PBE+rVV10L gives a two-dimensional (2D) nanosheet of alpha-GeSe (Pnma, #62) (2 layers) a theoretical VBM–CBM gap of 0.95 eV. Measurements on GeSe (Pnma) find a band gap of 1.26 eV (nanostructure, 4 layers, diffuse reflectance).
r²SCAN0 predicts that a neutral Sc vacancy (V_Sc) in Al2 In1 N4 Sc1 (P3m1, #156) (32-atom cell) (remark: doubtful) has a theoretical max. energy gap near EF of 2.191 eV.
SevenNet-0 (machine-learned potential) gives β-quartz SiO2 a formation energy of -2.83 eV/atom. Experiment gives SiO2 (α-tridymite) a formation enthalpy of -909.06 kJ/mol (298 K).
DFT-LDA gives the (010) surface of WMo3 (Cmmm) (8.9 Å film) (remark: doubtful: it includes the strain energy of another functional's geometry) a surface formation energy of 3.31 J m-2.
GGA-PBE predicts that C1 Hf3 N3 Ti1 (110) (P4mm, #99) (6.8 Å film) has a ⟨dNN⟩ of 2.163 angstrom, a z_max − z_min of the slab's atomic positions of 4.726 angstrom and a shortest interatomic distance of 2.030 angstrom.
GGA-PBEsol gives an O-on-N substitution (O_N) (site 3 of 3) in Al2 Ga2 N3 P1 (Pm, #6) (1 in 12) (remark: doubtful: it includes the strain energy of another functional's geometry) a substitutional energy of -1.04 eV.
PET-OMat-S (machine-learned potential) gives a Fe-on-Ga substitution (Fe_Ga) (site 2 of 2) in Al2 As5 Ga2 In1 (Imm2, #44) (1 in 6) a substitutional energy of 1.76 eV.
PET-OMat-S+D3(BJ) (machine-learned potential) predicts that a two-dimensional (2D) nanosheet of epsilon-InSe (3 layers) has a cleaving energy of 0.32 J m-2.
GGA-PBE gives a neutral H interstitial in theta-Al2O3 (C2/m) (60-atom cell) a largest displacement of a host atom of 0.076 angstrom.
DFT-LDA gives the (100) surface of W3Mo2 (C2/m) (6.4 Å film) a DOS within ~0.2 eV of EF of 0.986 states/eV per atom.
GGA-PBEsol gives Pb2 S1 Se1 (11-20) (R-3m, #166) (8.5 Å film) an EA of 3.52 eV.
r²SCAN gives Al2 Cu1 Mn1 (P4/mmm, #123) a DOS within ~0.2 eV of EF of 0.388 states/eV per atom, an average Fermi velocity of 5.317 10⁵ m/s, a spin polarization near the Fermi level of -9.18 % and a largest atomic spin magnetic moment of 2.783 μ_B.
PET-OMat-S (machine-learned potential) gives beta-LiPb (Pm-3m, #221) a volume per atom of 22.7 A^3/atom. When LiPb (Pm-3m) is measured, the volume is 21.84 Å³/atom (diffraction).
GGA-PBEsol predicts that a neutral P vacancy (V_P) (site 6 of 6) in Nb1 P2 Ta1 (Cm, #8) (36-atom cell, from the pure elements) has an E_form of 4.49 eV.
HSEsol predicts that Ge1 N2 O1 Si1 (010) (Cm, #8) (7.5 Å film) has a theoretical VBM–CBM gap of 3.06 eV.
PET-OMat-S (machine-learned potential) gives CsTiBr3 (P63/mmc) a formation energy of -1.54 eV/atom.